1. In2O in Pn-3m, on the lattice of Hg2O: PBEsol average DOS within approximately ±0.2 eV of the Fermi level 0.567 states/eV per atom
2. ZnSe2 in P6_3/mmc: LDA (VWN) (remark: doubtful) average DOS within approximately ±0.2 eV of the Fermi level 0.678 states/eV per atom
3. FeB-type TiSi in Pnma, +3% uniaxial strain along [001], other dimensions held: PBE average DOS within approximately ±0.2 eV of the Fermi level 0.349 states/eV per atom, strain energy per atom 12.05 meV per atom, applied uniaxial stress (σ > 0 for tension) 8.213 GPa
4. InGaO2 in P-6m2: PBE+D3(BJ) (remark: doubtful) average DOS within approximately ±0.2 eV of the Fermi level 0.092 states/eV per atom
5. Sc3RuC4 in Immm: PBEsol average DOS within approximately ±0.2 eV of the Fermi level 0.369 states/eV per atom
6. TiNbMo2 in Imm2, +0.8% uniaxial strain along [100]: r2SCAN average DOS within approximately ±0.2 eV of the Fermi level 0.823 states/eV per atom, average electron speed at the Fermi level 4.288 10⁵ m/s, strain energy per atom 0.630 meV per atom, applied uniaxial stress (σ > 0 for tension) 1.821 GPa
7. NbWS4 in P-6m2, +1% biaxial strain in the (0001) plane, other dimensions held: PBE+D3(BJ) average DOS within approximately ±0.2 eV of the Fermi level 0.435 states/eV per atom, strain energy per atom 2.990 meV per atom, half-trace of the in-plane stress tensor (compression negative) 2.634 GPa
8. NaCl-type HfC: LDA average DOS within approximately ±0.2 eV of the Fermi level 0.145 states/eV per atom
9. Ti3MoSi4 in Pmmm: LDA+SOC average DOS within approximately ±0.2 eV of the Fermi level 0.638 states/eV per atom
10. CoPdSi2 in P2_1, +1% biaxial strain in the (001) plane: LAK average DOS within approximately ±0.2 eV of the Fermi level 0.416 states/eV per atom
11. TiAl in R-3m: r2SCAN average DOS within approximately ±0.2 eV of the Fermi level 1.042 states/eV per atom
12. LuCoGa5 in P4/mmm: LDA average DOS within approximately ±0.2 eV of the Fermi level 0.257 states/eV per atom
13. NbMoS4, sheet, +1.5% uniaxial strain in its plane, at right angles to a shortest lattice vector: r2SCAN average DOS within approximately ±0.2 eV of the Fermi level 0.431 states/eV per atom
14. IrCo5 in Amm2: PBE (remark: doubtful) average DOS within approximately ±0.2 eV of the Fermi level 1.095 states/eV per atom
15. PdTaNbS6 in Cm: vdW-DF2 average DOS within approximately ±0.2 eV of the Fermi level 0.153 states/eV per atom
16. Pt3PdGeSi3 in Pm: PBE average DOS within approximately ±0.2 eV of the Fermi level 0.251 states/eV per atom
17. Sc2TaBiN4 in P-6m2, -1.5% uniaxial strain along [1-100]: PBE average DOS within approximately ±0.2 eV of the Fermi level 0.280 states/eV per atom, strain energy per atom 2.813 meV per atom, applied uniaxial stress (σ > 0 for tension) -4.861 GPa
18. Tl2OsCl3Br3 in Fmm2: PBEsol average DOS within approximately ±0.2 eV of the Fermi level 0.494 states/eV per atom, DOS spin polarization near EF -94.22 %, maximum spin magnetic moment on a single atom 1.245 Bohr magnetons
19. VGeSi in F222: r2SCAN+rVV10 average DOS within approximately ±0.2 eV of the Fermi level 0.516 states/eV per atom
20. TiSiCSn in Pmm2: r2SCAN average DOS within approximately ±0.2 eV of the Fermi level 0.410 states/eV per atom, average electron speed at the Fermi level 3.780 10⁵ m/s, DOS spin polarization near EF -33.58 %, maximum spin magnetic moment on a single atom 1.089 Bohr magnetons
21. Hf2ZrTiN4 in R3m, +1% uniaxial strain along [11-20]: PBE average DOS within approximately ±0.2 eV of the Fermi level 0.314 states/eV per atom
22. Ni3Ag3Sn2 in Amm2: r2SCAN average DOS within approximately ±0.2 eV of the Fermi level 0.524 states/eV per atom
23. Rh: PW91 average DOS within approximately ±0.2 eV of the Fermi level 1.375 states/eV per atom, average electron speed at the Fermi level 5.845 10⁵ m/s, Voigt–Reuss–Hill shear modulus 149.1 GPa, Young's modulus E in the Hill approximation 374.6 GPa, C11 406.5 GPa, C12 180.5 GPa; vs experiment: shear modulus 147 GPa (fcc), Young's modulus 386 GPa (fcc), C11 413 GPa (fcc, 300 K), C12 193.5 GPa (single crystal, 300 K)
24. LuAuSn in F-43m: PW91 average DOS within approximately ±0.2 eV of the Fermi level 0.079 states/eV per atom